C2H2N4O3 (P21/c): theory against experiment

### Volume
| source | value | notes |
|---|---|---|
| r²SCAN+rVV10 | 9.81 Å³/atom | calculated |
| expt. | 10.20 Å³/atom | 100 K, diffraction |
| expt. | 10.23 Å³/atom | 100 K, diffraction |